## CeNiAl4 [Cmcm, #63]
r2SCAN results
average volume per atom: 17 A^3/atom
observed: volume 18.17 Å³/atom (diffraction)

## CaScZnGa [F-43m]
PET-OMat-S (machine-learned potential) results
enthalpy of formation: -0.4 eV/atom

## ordered Mg0.5Cd0.5Te0.25Se0.75 [C2, #5]
HSE06 results
volumetric mass density: 4.531 g/cm3
avg. NN distance r_NN: 2.626 Å
unit-cell edge length a: 13.76 Å
lattice constant b: 6.161 Å
unit-cell parameter c: 6.160 Å
interaxial angle β in the conventional cell: 116.4 °

## ordered Ba0.75Sr1.25Bi2O5 [Pm, #6]
r2SCAN results
average volume per atom: 20 A^3/atom

## BaSe3 [Cmcm, #63], phosphorus on the selenium site (5-fold site), substituted fraction x = 1/24
SevenNet-0 (machine-learned potential) results
substitution energy E_sub: 1.5 eV

## YTaN2 [Pnma, #62]
r2SCAN+SOC results
calculated energy band gap: 0.0 eV

## Ra4TeSH4 [Cmmm, #65]
HSE06 results
enthalpy of formation: -1.0 eV/atom

## Ca4Pt3 (10-11) surface [R-3m, #166], 8.3 Å thin film
MS-B86bl results
calculated energy band gap: 0.0 eV

## La8Ge5Te [I-4, #82], lead on the germanium site (site 1 of 2), substituted fraction x = 1/10
PBEsol results
substitution energy E_sub: 0.5 eV

## CuSnBiTe3 (010) surface [P21/m, #11], 8.5 Å thin film
sX-LDA results
calculated energy band gap: 1.3 eV

## LiAuS2 (100) surface [C2/m, #12], 10.1 Å thin film
MS0 results
electron affinity χ: 5.2 eV

## ordered Ba0.2Ca0.8Te0.4Se0.6 [Cm, #8]
HSE06 results
volumetric mass density: 4.256 g/cm3
avg. NN distance r_NN: 3.043 Å
unit-cell edge length a: 14.68 Å
lattice constant b: 4.408 Å
unit-cell parameter c: 10.92 Å
interaxial angle β in the conventional cell: 119.3 °

## Ti5Pd3 [P4/mmm]
PBEsol results
bulk modulus: 159 GPa

## VPt2Pd6 [Fmmm], (100) surface, 5.8 Å film
r2SCAN results
surface formation energy: 1.9 J m⁻²

## CuAlTe2 [Pm, #6], isolated sheet, 3-layer slab
HSE06+D3 results
calculated energy band gap: 1.6 eV
observed: bulk CuAlTe2 (I-42d): band gap 2.06 eV

## ZrRhGa (10-10) surface [P-62m, #189], 6.2 Å thin film
HSE06 results
workfunction: 3.8 eV

## PdCu2Ag6 [Immm, #71]
EAM (force field) results
aggregate shear-wave velocity V_S: 1.894 km s⁻¹
Debye temperature from elastic constants: 252.7 K

## Na2CN2 (100) surface [C2/m, #12], 7.1 Å thin film
HSE06 results
electron affinity χ: 1.5 eV

## AuAsSe [Pca21, #29]
rev-vdW-DF2 results
enthalpy of formation: 0.0 eV/atom

## BaCuSn [C2/m, #12]
optB86b-vdW results
mean density of states in a window of roughly ±0.2 eV centred on E_F: 0.606 states/eV per atom

## Sc4RhZnGa2 [R-3m, #166], neutral zinc-site vacancy, 32-atom host supercell
LDA results
mean density of states in a window of roughly ±0.4 eV centred on E_F: 0.636 states/eV per atom

## WFe2Ni (100) surface [I-4m2, #119], 7.2 Å thin film
PBEsol results
total magnetic moment per atom: 0.7 μ_B/atom

## CaBi2O6 (11-20) surface [P-31m, #162], 11.1 Å thin film
PBEsol results
ionization potential (IP): 7.2 eV

## CaIrFeGe2 (100) surface [I-4m2, #119], 6.1 Å thin film
SOGGA results
workfunction: 4.0 eV